At the hybrid DFT (HSE06) level, strontianite (SrCO3) [Pnma] shows a volume of 13.1 Å³ per atom. Experimentally, it has a volume of 12.95 Å³/atom (diffraction).
According to r2SCAN+rVV10, roquesite (copper indium disulfide) has a longitudinal speed of sound of 4.84 km/s, a transverse speed of sound of 2.35 km/s and a Debye temperature of 281 K. When CuInS2 (I-42d) is measured, the Debye temperature is 273 K (roquesite, extrapolated to 0 K).
According to PBE+D3, diamond cubic Si [Fd-3m] has a TO phonon at Γ of 517 cm⁻¹ and a LO phonon at Γ of 517 cm⁻¹. In experiments on Si (Fd-3m), the zone-centre TO phonon is 518 cm⁻¹ (300 K) and the zone-centre LO phonon is 521 cm⁻¹ (diamond, 298 K, Raman scattering).
According to DFT-PBEsol, melilite-type Ca$_{2}$O$_{7}$Si$_{2}$Zn has a formation energy of -2.81 eV per atom.